LDA gives Sb2Te3 (R-3m) (+2% biaxial strain in the (0001) plane, other dimensions held) a calculated bandgap energy of 0.0 eV. As measured, unstrained Sb2Te3 (tetradymite, R-3m) has a band gap of 0.3 eV (298 K).

HSE06 predicts that Ga$_{4}$AlAs$_{5}$ (I$\bar{4}$, no. 82) (-0.8% (001) biaxial strain) has a calculated bandgap energy of 1.6 eV. In the lab, Al0.2Ga0.8As (alloy, F-43m) shows a band gap of 1.76 eV (film, low temperature, -400 mV bias, photocurrent onset).

PBEsol gives Ag$_{6}$AlSn (Pmm2, no. 25) a calculated bandgap energy of 0.0 eV.

PBEsol predicts that HfZrO4 (C2/m) (+1% biaxial strain in the (010) plane, other dimensions held) has a calculated bandgap energy of 3.3 eV.

HSE06@PBE predicts that Ba$_{2}$BiTaO$_{6}$ (Fm$\bar{3}$m, no. 225) has a calculated bandgap energy of 3.7 eV. When Ba2BiTaO6 (R-3) is measured, the band gap is 3.2 eV (film, 40 nm, optical absorption).

HSE06@PBE predicts that LaLuAl$_{2}$O$_{6}$ (R32, no. 155) has a calculated bandgap energy of 7.0 eV.

PBE0@PBE gives a 2D sheet of gallium(II) sulfide (biaxial strain ε$_{∥}$ = +3%) a calculated bandgap energy of 3.3 eV.

HSE06@PBE gives Pb2ZrGeN4 (Cm) (-2% biaxial strain in the (100) plane) a calculated bandgap energy of 2.3 eV.

PBEsol predicts that NaSi$_{2}$N$_{3}$ (Cmc2$_{1}$, no. 36) ([100], [001] shear strain component = +2.25%) has a calculated bandgap energy of 4.2 eV.

r2SCAN+rVV10 predicts that Ta$_{2}$VSi$_{6}$ (C222, no. 21) has a calculated bandgap energy of 0.0 eV.

optB88-vdW gives Ba$_{2}$TiNbO$_{6}$ (P4/mmm, no. 123) a calculated bandgap energy of 0.0 eV.

MS2 predicts that ZrSi2O6 (C222) (-2.4% biaxial strain in the (001) plane) has a calculated bandgap energy of 5.3 eV.

HSE06@PBE gives WMoSe$_{3}$Te (P3m1, no. 156) (under an applied pressure of 4.5 GPa) a calculated bandgap energy of 0.8 eV.

PBEsol+SOC predicts that W$_{7}$Nb (P$\bar{4}$m2, no. 115) has a calculated bandgap energy of 0.0 eV.

PBE predicts that Fe$_{6}$PtGe (P4/mmm, no. 123) has a calculated bandgap energy of 0.0 eV.

PBE+D3(BJ) gives HfSSe (R3m, no. 160) (+2.4% strain along the [1$\bar{1}$00] axis, no transverse cell relaxation) (remark: doubtful: the gap is so narrow that the bands may be crossed or inverted) a calculated bandgap energy of 0.1 eV.

PBE gives Ba$_{2}$SrTi$_{3}$O$_{9}$ (P4mm, no. 99) a calculated bandgap energy of 1.9 eV.

r²SCAN predicts that In$_{3}$Ag$_{5}$O$_{4}$ (Cm, no. 8) (under an applied pressure of 10 GPa) has a calculated bandgap energy of 0.0 eV.

PW91 predicts that CsKPtF6 (F-43m) (+3% uniaxial strain along [111]) has a calculated bandgap energy of 2.8 eV.

PBE gives InGa$_{3}$Al$_{2}$N$_{6}$ (P3m1, no. 156) ((0001)-plane biaxial strain: +2.4%, cell clamped out of plane) a calculated bandgap energy of 0.9 eV.

r²SCAN gives BaAl2HfO6 (R32) a calculated bandgap energy of 3.7 eV.

rSCAN gives Tl$_{3}$SbCl$_{6}$ (Fm$\bar{3}$m, no. 225) a calculated bandgap energy of 1.6 eV.

PBE predicts that MnAl$_{2}$Te$_{4}$ (I$\bar{4}$2m, no. 121) ([001], [100] shear strain component = +3.6%) has a calculated bandgap energy of 0.8 eV.

mBJ gives Sc$_{4}$GaAl$_{3}$N$_{8}$ (Pm, no. 6) (+2% [100] uniaxial strain) a calculated bandgap energy of 1.6 eV.